First-principles data

Compound	Space group	Case	observed	Functional	Result
Ba4SrAu2S8	#139	-	-	GW (G₀W₀@r2SCAN)	calculated band gap 1.26 eV
Nb3Au	#223	(110) biaxial strain, ε = +1%	-	PBEsol	mean density of states in a window of roughly ±0.2 eV centred on E_F 1.401 states/eV per atom; elastic strain energy 3.037 meV per atom; mean biaxial stress (tension positive) 2.764 GPa
CoAl4	#139	-	-	LDA	calculated band gap 0.00 eV
wurtzite InP	P63mc	+1.5% uniaxial strain along [1-100]	InP (P63mc): a = 4.142, c = 6.801 Å (nanostructure, X-ray diffraction); unstrained InP (cubic -43m, F-43m): density 4787 kg/m³	r2SCAN	a-axis lattice constant 4.210 Å; cell parameter along the c axis 6.825 Å; mass density 4.670 g/cm^3; mean nearest-neighbour (NN) spacing 2.559 Å; shortest In–neighbor distance in the first coordination shell 2.559 Å; longest In–neighbour distance in the first coordination sphere 2.569 Å
Sc4NS3	#65	lattice fixed to that of Sc4BS3	-	HSE06	mean density of states in a window of roughly ±0.2 eV centred on E_F 0.327 states/eV per atom
Zr2SnS5Se	#156	-	-	HSE06+D3(BJ)	lowest zone-centre optic mode frequency (negative when imaginary) 29.66 cm-1
Sc3GeSe2	Immm	-1.5% uniaxial strain along [100]	-	LDA	volume 19.2 Å^3/atom
PtAu	#166	-	-	PBEsol	mean density of states in a window of roughly ±0.2 eV centred on E_F 0.602 states/eV per atom; mean Fermi velocity ⟨v_F⟩ 6.409 10⁵ m/s; Hill-averaged shear modulus G_H 55.67 GPa; Hill Young's modulus E_H 154.6 GPa; elastic modulus C11 339.7 GPa; elastic modulus C12 182.6 GPa